DFT results

Crystal	Space group	Case	Theory	Remark	Result	expt.
La2 O1 Sb2 Tl2	Imm2	-	PBE	-	volume 29.2 Å³ per atom	-
Ge5 S4 Se6	P3̄m1	-	PET-OMat-S (machine-learned potential)	doubtful: it includes the strain energy of another functional's geometry	energy of formation -0.13 eV per atom	-
Cd2 Hf1 O6 Zr1	Fm3̄m	-	PBEsol	-	volume 13.6 Å³ per atom	-
clausthalite (lead selenide)	-	-	PBE	-	bulk modulus 47 GPa	bulk modulus = 54 GPa (cubic, from elastic constants)
In3PAsSb	P3m1	-	PBE	-	energy of formation -0.16 eV per atom	-
Ge3 S5 Te1	-	2D slab	PBE+SOC	-	density of states within about 0.2 eV of the Fermi level 0.198 states/eV per atom	-
Bi1 Sb1 Te3	R3m	-	LDA	-	shear modulus (Hill average) 25.80 GPa; Young's modulus (Hill average) 64.20 GPa; elastic constant C11 83.49 GPa; elastic constant C12 21.40 GPa; elastic constant C13 29.57 GPa; elastic constant C33 53.67 GPa	-
silver copper sulfide (AgCuS)	Cmcm	(100) plane strained biaxially by +2.25%, remaining dimensions unchanged	revPBE+D3(BJ)	doubtful: the gap is so narrow that the bands may be crossed or inverted	calculated smallest direct gap 0.166 eV	unstrained AgCuS (room-temperature orthorhombic (beta), Cmc21): band gap = 1.25 eV (powder, 300 K, diffuse reflectance)
O6 Pd3 Te1	R3	-	r²SCAN	-	energy of formation -0.44 eV per atom	-
Br3 Cl3 Cs3 Lu1	R3m	P = 1 GPa	PBE	-	calculated band gap 4.41 eV	-
Ga2Se3	P6122	at 4.5 GPa	PBEsol	-	change in volume -9.969 %	-
B4 Fe2 Mo1	Immm	(100)-plane biaxial strain: +0.75%	PBE	-	density of states within about 0.2 eV of the Fermi level 0.522 states/eV per atom; spin polarisation near the Fermi level -61.53 %; largest spin moment on one atom 0.771 μB; energy relative to the unstrained cell 1.611 meV/atom; mean in-plane stress, positive in tension 4.336 GPa	-
Ga2Al2Se3S	P3m1	-	PBE+D3(BJ)	-	lattice constant a 3.705 Å; lattice constant c 31.93 Å; density 4.045 g/cm³; mean distance to the nearest neighbour 2.425 Å; shortest distance from Ga to its first shell of neighbours 2.440 Å; longest distance from Ga to its first shell of neighbours 2.457 Å	-
Mo1 O6 W1	P4/n	(001)-plane biaxial strain: +1.2%	PBEsol	-	strain normal to the (001) plane -0.354 %	-
Cu7 In3	C2	-2% [010] uniaxial strain	PBE	-	density of states within about 0.2 eV of the Fermi level 0.269 states/eV per atom; energy relative to the unstrained cell 2.182 meV/atom	-
Al3 Lu1 O6	R3	-	MACE-MPA-0 (machine-learned potential)	-	lowest optical phonon at the zone centre (negative if imaginary) 160.3 cm⁻¹	-